Computed values

At the PBE+D3 level, rhombohedral Bi2Se3 shows a volume of 29 Å³ per atom. In the lab, Bi2Se3 (R-3m) shows a volume of 28.38 Å³/atom (diffraction).